According to HSE12s, Mg3S4Sn (P4/mmm) has a lowest ω_opt(Γ) (< 0 if imaginary) of 70.39 1/cm.

At the HSE06 level, DyMn2O6 (P-31m) (remark: not the ground state; doubtful: the cell isn't fully relaxed) shows a volume of 10.7 Å³ per atom.

According to PBEsol, S2Ti (P4_2/mnm) has a density of electronic states g(E) within roughly 0.2 eV on either side of the Fermi level of 0.137 states/eV per atom.

According to MACE-MPA-0 (machine-learned potential), BiK3O9Ta2 (P-3m1) ((0001) in-plane biaxial strain of +2.25%) has a lowest ω_opt(Γ) (< 0 if imaginary) of 92.48 1/cm.

According to PBEsol, AsO4Rh (Cmmm) has a density of electronic states g(E) within roughly 0.2 eV on either side of the Fermi level of 0.199 states/eV per atom, an unscreened plasma energy averaged over polarisation directions of 1.680 eV and a direction-averaged resistivity scaling figure of merit (ρ0λ) of 50.80 10⁻¹⁶ Ω m².

According to HLE17, Ca4MgTe5 (Immm) ((001) in-plane biaxial strain of +1%) has a calculated lowest direct bandgap of 2.495 eV.

At the HISS level, La2NiCuC (P4/mmm) (remark: doubtful: a missing or small moment may come from starting with too little spin, or none) shows a density of electronic states g(E) within roughly 0.2 eV on either side of the Fermi level of 0.640 states/eV per atom.

At the HSE06 level, CsRbHgTe (F-43m) shows a calculated lowest direct bandgap of 2.712 eV and a median energy of optical transitions of 3.866 eV.

At the PBEsol0+SOC level, Cd4HgSe5 (R3m) shows a volume of 27.9 Å³ per atom.

According to v2-sregTM, AgK2O4P (I-42m) has an average electron effective mass of 0.48 m0.

At the SG4 level, GaIn3P2Sb2 (Cm) (at a pressure of 2 GPa) shows a lowest ω_opt(Γ) (< 0 if imaginary) of 23.21 1/cm.

According to PET-OMat-S (machine-learned potential), CoIn4 (Pm-3m) has a modulus of rigidity (Hill average) of 21.20 GPa, a polycrystalline Young's modulus (Hill) of 56.01 GPa, an elastic modulus C11 of 128.6 GPa, an elastic modulus C12 of 13.85 GPa, an elastic modulus C44 of 9.24 GPa and a Poisson's ratio (Hill) of 0.321.

At the EV93 level, CuO3Sr2 (Immm) (+2.4% biaxial strain parallel to (001), zero out-of-plane strain) shows a density of electronic states g(E) within roughly 0.2 eV on either side of the Fermi level of 0.120 states/eV per atom.

According to HSE06+D3(BJ), 1T-Te2V (P-3m1) (remark: without LO-TO splitting) has a highest Γ-point phonon frequency of 269 1/cm.

At the r2SCAN level, BiFTe (P6_3mc) shows a total (electronic + ionic) dielectric constant of 40.4.

According to HSE06, L21 NbNi2Sn has a formation energy per atom of -0.29 eV per atom.

At the HISS level, Fe3MoSi2 (P4/mmm) (uniaxial strain ∥ [001]: +0.8%) shows a calculated bandgap energy of 0.00 eV.

According to r2SCAN, AlAs2Ga4P3 (Imm2) has a density ρ of 4.287 g cm⁻³, an average distance from each atom to its closest neighbor of 2.380 Å, an a of 3.918 Å, a b of 19.59 Å, a unit-cell edge length c of 5.538 Å and an average of the 4 shortest interatomic distances from the P site of 2.372 Å.

At the PBEsol level, Ag5AuHf6 (Cmm2) shows a ΘD (elastic) of 264.6 K.

At the r2SCAN level, AlCuPt2 (I4/mmm) (remark: without LO-TO splitting) shows a highest Γ-point phonon frequency of 282 1/cm.

At the PBEsol level, S2SeTeZn4 (Cm) shows a lowest ω_opt(Γ) (< 0 if imaginary) of 48.20 1/cm.

According to rSCAN, BaGaLiNi (R3m) (remark: doubtful: it includes the strain energy of another functional's geometry) has a formation energy per atom of -0.21 eV per atom.

At the HSE12s level, CY2 electride ((0001) in-plane biaxial strain of +0.8%) shows a volume of 23.4 Å³ per atom. Measurements on unstrained CY2 (R-3m) find a volume of 22.71 Å³/atom (diffraction).

According to PET-OMat-S+D3(BJ) (machine-learned potential), Tl2Ga2Se3Te (R3m) (+2.4% biaxial strain in the (0001) plane) has a lowest ω_opt(Γ) (< 0 if imaginary) of 19.78 1/cm.

At the MS-PBEl level, As2In4NSb (R3m) shows a calculated bandgap energy of 0.00 eV.

According to SOGGA, GeMgN2 (R-3m) has a volume of 13.6 Å³ per atom.

At the r2SCAN+D4 level, HLaO3Se (P2_1/m) shows a calculated lowest direct bandgap of 3.200 eV.

According to LDA, KLaO2 (P6_3/mmc) has an elastic modulus C13 of 34.70 GPa, an elastic modulus C33 of 108.0 GPa, an elastic modulus C44 of 19.71 GPa, a Poisson's ratio (Hill) of 0.301, a longitudinal sound velocity vl (polycrystalline) of 5.020 km/s and a S-wave velocity of the polycrystalline material of 2.679 km/s.

According to PBEsol, PdPt2Sc2Zr (C2/c) has a formation energy per atom of -1.03 eV per atom.

According to r2SCAN, Ba2CaEuMg2 (I4/mmm) (remark: not the ground state) has a volume of 42.9 Å³ per atom.

At the PBEsol level, NNb (I4_1md) ((001) in-plane biaxial strain of +1.2%) shows a lowest ω_opt(Γ) (< 0 if imaginary) of 218.5 1/cm.

At the r2SCAN level, O4PtV (I4_1md) (remark: not the ground state) shows a magnetic moment of 0.00 Bohr magnetons per atom.